Calculated properties

SmCsSiS₄ (space group P2₁2₁2₁), anion: S
functional: r2SCAN+rVV10
energy of hydrolysis to H2S: -0.68 eV per H₂O

Mn3CoSi4 (space group R3)
functional: r2SCAN
elongation of the equilibrium shape: 1.03
flatness of the equilibrium shape: 1
mean surface energy of the equilibrium shape: 1.794 J/m²
formation energy of a 5 nm particle: -0.175 eV per atom
sphericity of the equilibrium shape: 0.96

In₄Mg₈CuLi₃S₁₆ (space group Cm)
functional: r2SCAN
hole self-trapping energy: 0.27 eV
depth of the self-trapped hole's level: 0.58 eV

SbSe₂ (space group C2/m)
functional: r2SCAN+D4
density: 5.58 g/cm³
energy above competing phases: -1 meV/atom

BaGeSi3O9 (space group Ama2), neutral O vacancy
functional: r2SCAN
change of the net moment by a vacancy: 0.00 μB

cubic nickel diphosphide (space group Pa3̄)
functional: r2SCAN
shear modulus: 120 GPa
Young's modulus: 287 GPa

ZnGa2O4 (space group R-3)
functional: r2SCAN
volume: 13.1 Å³ per atom

CaNiAl9 (space group P63/mmc), (11-20) surface, no spin
functional: r2SCAN
surface energy: 1.01 J/m²

Hf₄N₃ (space group R3̄m)
functional: r2SCAN
density: 13.55 g/cm³
cohesive energy: 7.38 eV/atom
states at Fermi level: 0.291 per eV per atom

Ba5Sc6O14 (space group Cmc21), Na on Sc's site
functional: r2SCAN, against HSE06's band edges
defect's donor level, below the conduction-band bottom: 3.90 eV
defect's acceptor level, above the valence-band top: 1.98 eV
defect's deepest level, from the nearer band edge: 1.98 eV

Ag₈Cd₄Ge₃NbTe₁₂Se₄ (space group Cm)
functional: r2SCAN+rVV10
remark: the magnetic order is undecided
magnetic moment: 0.03 μB per atom

zincblende calcium telluride
functional: HSE06
calculated band gap: 3.85 eV
lab value: CaTe (Fm-3m): optical gap 4.1 eV

Zn₁₂Ni₅Sr₂ (space group R3̄m)
functional: r2SCAN
mean energy of a set of vacancies: 0.95 eV

NaKO (space group P4/nmm)
functional: r2SCAN+rVV10
bulk modulus: 45 GPa

CuHgInTe3 (space group Cm)
functional: HSE06
calculated least direct gap: 0.49 eV

Na2CdSiO4 (space group Pc)
functional: r2SCAN
bulk modulus: 75 GPa

ZnZr8N4 (space group I4/m), dilute Mo solute
functional: PBEsol
heat of solution of Mo on Zn's site: 0.48 eV
heat of solution of Mo on Zn's site at saturation: 0.58 eV
change of volume by one atom of Mo on Zn's site: -3.2 Å³

Na2Ni3O5 (space group C2/m)
functional: r2SCAN+U
remark: the magnetic order is undecided
magnetic moment: 0.20 μB per atom

Ag5Al (space group P-62m)
functional: r2SCAN
density: 9.31 g/cm³
energy above competing phases: 24 meV/atom
cohesive energy: 3.02 eV/atom
states at Fermi level: 0.23 per eV per atom

rocksalt thorium monophosphide
functional: r2SCAN
formation energy: -1.74 eV per atom
lab value: formation enthalpy -361.3 kJ/mol (298 K, relative to white phosphorus)

V2Ru3Be (space group P-3m1), (10-11) surface
functional: r2SCAN
surface energy: 3.30 J/m²

Sr3Ga3TaSi2O14 (space group P321)
functional: HSE06
calculated least direct gap: 5.90 eV
calculated band gap with spin-orbit coupling: 5.80 eV
density: 5.08 g/cm³
energy above competing phases: -14 meV/atom
lab value: density 5.12 g/cm³ (langasite type, single crystal, 298 K)

Gd₂CaTe₄ (space group C2/m)
functional: r2SCAN+rVV10
bulk modulus: 31 GPa

zinc-blende SnC (space group F-43m)
functional: r2SCAN+rVV10
density: 6.80 g/cm³
cohesive energy: 4.87 eV/atom